Calculated properties

Compound  Symmetry  System  Method  Result  expt.
ZnGeN2 (zinc germanium nitride)  R3m  ε_[0001] = -2%, uniaxial  DFT-PBE  strain energy per atom 3.950 meV per atom; uniaxial stress σ (positive in tension) -5.290 GPa  -
monoclinic AlGaO3  C2/m  -  PBE0@PBE  calculated bandgap energy 6.0 eV  AlGaO3 (alloy, R-3c): band gap = 6.45 eV (film, XPS energy-loss onset)